Computed values

SevenNet-l3i5 (machine-learned potential) run on ordered Zr0.5Ti2.5Sn [I4/mmm, No. 139] finished: cell volume per atom = 19 Å^3/atom
HSE06 hybrid DFT run on Nb5Pd [Cmmm] finished: lowest zone-centre optic mode frequency (negative when imaginary) = 104.8 cm⁻¹
HSE06 hybrid DFT run on Be2Zn2Te3Se [C2] finished: heat of formation = -0.6 eV per atom
r2SCAN meta-GGA run on La2Ni4ZnGe3 [P-4m2] finished: cell volume per atom = 17 Å^3/atom
HSE06 hybrid DFT run on ordered Mg0.5Zn0.5O [P-4m2, No. 115], biaxially strained by -2% in the (001) plane finished: calculated band gap Eg = 3.4 eV; vs observed: Mg0.5Zn0.5O (alloy): band gap = 4.5 eV (film, metastable solid solution)
PET-OMAD-S (machine-learned potential) run on Ti2Ru3RhAl2 [P4/mmm, No. 123] finished: cell volume per atom = 14 Å^3/atom
PET-OMAD-S (machine-learned potential) run on rock-salt RbI [Fm-3m] (remark: without LO-TO splitting) finished: top zone-centre optical mode = 69 cm⁻¹; vs observed: RbI (Fm-3m): highest zone-centre phonon = 76 cm⁻¹ (film, far-infrared transmission)
DFT (PBEsol) run on Sr2LaYAg2Se6 [Cm, No. 8], same cell size and shape as Sr2YLuAg2Se6 finished: calculated minimum direct band gap = 0.578 eV
DFT (PBEsol) run on KLaO2 [R-3m, No. 166], external pressure of 7.5 GPa finished: unit cell dimension a = 3.622 Å, c lattice constant = 17.55 Å, ρ_calc = 5.247 g/cm^3, mean NN distance = 2.482 Å, d_min(O–first shell) = 2.401 Å, longest O bond length in the first coordination shell = 2.401 Å; vs observed: KLaO2 (α-NaFeO2 type, R-3m) at ambient pressure: a = 3.7, c = 18.71 Å (X-ray powder diffraction), density = 4.72 g/cm³ (X-ray density)
HSE03 run on strontium arsenide [P-3m1, No. 164] finished: calculated minimum direct band gap = 1.274 eV
HSE06 hybrid DFT run on AlScO3 [P2_1/m, No. 11] finished: calculated minimum direct band gap = 6.368 eV
r2SCAN meta-GGA run on W2IrNi [P4/mmm] finished: (ρλ)_ab = 8.852 10⁻¹⁶ Ω m², out-of-plane (c-axis) ρλ product = 14.18 10⁻¹⁶ Ω m²
PET-OMAD-S (machine-learned potential) run on Sc2BiSbO8 [Cmmm] finished: G_Hill = 80.07 GPa, Hill Young's modulus EH = 206.6 GPa, polycrystalline Poisson's ratio ν (Hill average) = 0.290, aggregate compressional wave velocity VP = 6.638 km/s, aggregate shear-wave velocity VS = 3.611 km/s, Debye characteristic temperature from elastic data = 518.7 K
AM05 run on Ir2NiAgAl4 [Cmmm] finished: cell volume per atom = 14 Å^3/atom
r2SCAN+rVV10 run on Li2MgZrSe4 [P2/m, No. 10] finished: CBM effective mass = 0.44 mₑ
DFT (PBEsol) run on ordered Mg0.75Cd0.25S [Cmmm, No. 65] (remark: without LO-TO splitting) finished: top zone-centre optical mode = 330 cm⁻¹
DFT (PBEsol) run on ordered Ag2ZnSiSe1.5S2.5 [P1, No. 1], +4.5% [100] uniaxial strain finished: strain energy Es = 11.64 meV/atom, tension-positive uniaxial stress = 3.923 GPa
r2SCAN meta-GGA run on ordered In0.75Ga0.25As0.25Sb0.75 [Pm, No. 6] (remark: without LO-TO splitting) finished: top zone-centre optical mode = 207 cm⁻¹
rev-vdW-DF2 run on ordered In0.6Al0.4As0.6P0.4 [R3m, No. 160] (remark: doubtful: it includes the strain energy of another functional's geometry) finished: heat of formation = -0.3 eV per atom
DFT (PBEsol) run on Gd3As2Bi [P-3m1, No. 164] finished: cell volume per atom = 26 Å^3/atom
DFT-LDA run on ordered CsBa0.5Sr0.5As0.5Sb0.5 [Pmm2, No. 25] finished: calculated band gap Eg = 0.7 eV
rev-vdW-DF2 run on Sr2Ca4TeSeS4 [C2] (remark: doubtful: it includes the strain energy of another functional's geometry) finished: heat of formation = -2.2 eV per atom
r2SCAN+SOC run on rock-salt InN [Fm-3m], -1.5% uniaxial strain along [110] finished: cell volume per atom = 13 Å^3/atom; vs observed: unstrained InN (P63mc): volume = 15.39 Å³/atom (diffraction)
OFR2 run on Sc3VO6 [R3] finished: magnetic moment = 0.2 μ_B/atom
HSE06 hybrid DFT run on Ba4P2FBr [P2/m, No. 10] finished: calculated minimum direct band gap = 1.689 eV
HSE06 hybrid DFT run on In3Ga3P5Bi [Cm, No. 8] finished: heat of formation = -0.3 eV per atom
HSE06 hybrid DFT run on ordered In0.5Al0.5S [C2/c, No. 15] finished: calculated band gap Eg = 1.4 eV
DFT-LDA run on In4Sb3N [P-43m, No. 215] finished: heat of formation = 0.0 eV per atom
r2SCAN meta-GGA run on SrTa2S5O [Cm, No. 8] (remark: doubtful) finished: hole effective mass mh* harmonically averaged over directions = 0.780 mₑ
DFT (PBEsol) run on ordered YSb0.75As0.25 [Pm-3m, No. 221] finished: aggregate shear-wave velocity VS = 2.635 km/s, Debye characteristic temperature from elastic data = 288.8 K
PBE0 run on SrGa2Se2Te2 [Cccm, No. 66], same cell size and shape as BaGa2Se2Te2 finished: calculated band gap Eg = 2.6 eV
DFT (PBEsol) run on Cs3KRb2Au3Cl3 [Cm, No. 8] finished: heat of formation = -1.0 eV per atom